Calculated properties

orthorhombic ZnMgSiO₄ in Imma, Li substituting for Zn, substituted fraction x = 1/4
functional: PBEsol
remark: doubtful
net spin magnetisation per cell: 0.323 μ_B
largest single-site spin moment (m_max): 0.040 μ_B

4H-stannic sulfide, isolated sheet, 1 ML
functional: PBE+D3(BJ)
VBM depth below vacuum: 6.76 eV
expt.: SnS2 (P-3m1): ionisation energy = 6.44 eV (single crystal, 300 K, slight surface contamination, possible band bending, XPS)

tetragonal Ga₂InAlSb₄ in P4̄2m
functional: PBEsol
formation enthalpy: -0.09 eV per atom

monoclinic SnGeTe₂ in Cm, (010) surface, 8.6 Å thick film
functional: PBEsol
⟨dNN⟩: 2.821 Å
slab thickness between the outermost nuclei: 6.647 Å
min. internuclear distance: 2.765 Å

tetragonal NbTaTiC₃ in I4mm
functional: PBEsol
remark: without LO-TO splitting
maximum zone-center phonon frequency (no LO-TO splitting): 697 cm-1

hcp elemental cadmium, (0001) surface, 7.9 Å thick film
functional: PBEsol
remark: doubtful: the k-mesh, or the interpolation on it, may be too coarse
density of states within about 0.2 eV of the Fermi energy: 0.355 states/eV per atom

wurtzite zinc telluride, (112̄0) surface, 10.9 Å thick film
functional: PBEsol
VBM depth below vacuum: 5.34 eV
expt.: ZnTe (F-43m): ionisation energy = 5.79 eV

trigonal titanium(IV) oxide in P3₂21
functional: rigid-ion Morse (force field)
cell volume per atom: 19.2 Å³ per atom
expt.: TiO2 (P42/mnm): volume = 10.41 Å³/atom (diffraction)

MgZnO2 in Cmmm
functional: r²SCAN
compression modulus: 126 GPa

orthorhombic LiSi₂N₃ in Cmc2₁, (110) surface, 9.2 Å thick film
functional: r²SCAN
electron affinity χ: 1.49 eV

SnSi₃H, isolated sheet
functional: r²SCAN
VBM depth below vacuum: 4.76 eV

orthorhombic Bi₂La in Cmce, (110) surface, 4.6 Å thick film
functional: PBEsol
⟨dNN⟩: 3.103 Å
slab thickness between the outermost nuclei: 5.402 Å
min. internuclear distance: 2.987 Å

alpha-titanous chloride
functional: rev-vdW-DF2
unit-cell edge length a: 5.952 Å
unit-cell parameter c: 17.43 Å
expt.: a = 6.122, c = 17.5 Å (α, hexagonal axes of rhombohedral cell)

Si2CSn in I-42d
functional: r2SCAN+D3(BJ)
cell volume per atom: 16.8 Å³ per atom

C54 TiSi2 in Fddd
functional: AM05
remark: doubtful: it includes the strain energy of another functional's geometry
formation enthalpy: -0.72 eV per atom
expt.: formation enthalpy = -171 kJ/mol (solute-solvent drop calorimetry)

trigonal In₂PAs in P3m1, (112̄0) surface, 4.2 Å thick film
functional: BLYP
VBM depth below vacuum: 5.14 eV

cubic ZnAg₃ in Pm3̄m, neutral Zn on the Ag site, 32 atoms per supercell
functional: WC
density of states within about 0.4 eV of the Fermi energy: 0.280 states/eV per atom

Mg2ZnS3 in Immm, neutral Mg vacancy, 30-atom cell, from the pure elements
functional: PBE
defect formation energy: 4.75 eV

trigonal Cu₂Co in P3̄m1, (112̄0) surface, 5.0 Å thick film
functional: PBEsol
net spin moment: 0.57 μ_B/atom

tetragonal Cu₉NiPt₂ in P4/mmm, Mn substituting for Cu (site 1 of 4), doped with 11.1% manganese
functional: PBE
density of states within about 0.4 eV of the Fermi energy: 0.408 states/eV per atom
spin polarization near EF: 1.26 %
net spin magnetisation per cell: 4.162 μ_B
largest single-site spin moment (m_max): 3.431 μ_B

alpha-GeSe in Pnma, sheet, 1 layer
functional: PBEsol
VBM depth below vacuum: 4.63 eV
expt.: GeSe (orthorhombic layered, Pnma): ionisation energy = 5.48 eV (XPS)

ScSbSe₂Te, isolated sheet
functional: RPBE
remark: doubtful
VBM depth below vacuum: 5.98 eV

β-K2CO3 in C2/c
functional: r²SCAN
unit-cell edge length a: 5.593 Å
length of lattice vector b: 10.03 Å
unit-cell parameter c: 6.750 Å

MnP-type PtGe in Pnma, (100) surface, 8.7 Å film
functional: PBE
workfunction: 4.80 eV